DFT results

With r2SCAN+SOC, we obtain for trigonal Pb5Ge4Si3 [P3m1] a volume of 29 Å³/atom. With HSE06+D3(BJ), we obtain for triclinic Hg5CdS4Se2 [P1] a volume of 23 Å³/atom. With PBEsol, we obtain for Pt2AgZn [Pmm2] a volume of 15 Å³/atom. With r2SCAN, we obtain for Pb2ZnSnTe4 [R-3m] a volume of 31 Å³/atom. Calculations on Mn3FeCo2Ni2 [C222] with r2SCAN (remark: doubtful: it relaxed to a cell whose proportions differ from the given one's by over 8%) yield a volume of 12 Å³/atom. Calculations on VCr3B2 [Fmm2] (+1.6% uniaxial strain along [001]) with r2SCAN+rVV10 yield a volume of 10 Å³/atom. When LaBN2 (P-1) is measured, the volume is 12.64 Å³/atom (diffraction). Calculations on rhombohedral LaBN2 [R-3m] with r2SCAN yield a volume of 17 Å³/atom. Calculations on tetragonal Al3InAs4 [I-42m] with r2SCAN+D4+SOC yield a volume of 24 Å³/atom.